Experiment gives Cu1 O1 P1 U1 (P4/nmm) an ordered moment of 2.42 μB (for U, 2 K, neutron powder diffraction). With rVV10, we obtain for Cu1 O1 P1 U1 in P4/nmm a DOS near EF (about ±0.2 eV) of 1.173 states/eV per atom, a spin polarisation near the Fermi level of 95.68 % and a max. atomic spin moment ms of 1.659 μB. Calculations on a B1 Ga4 N1 P4(010) slab in Cm (5.4 Å thick) with DFT (r2SCAN) yield a calculated direct band gap of 0.836 eV.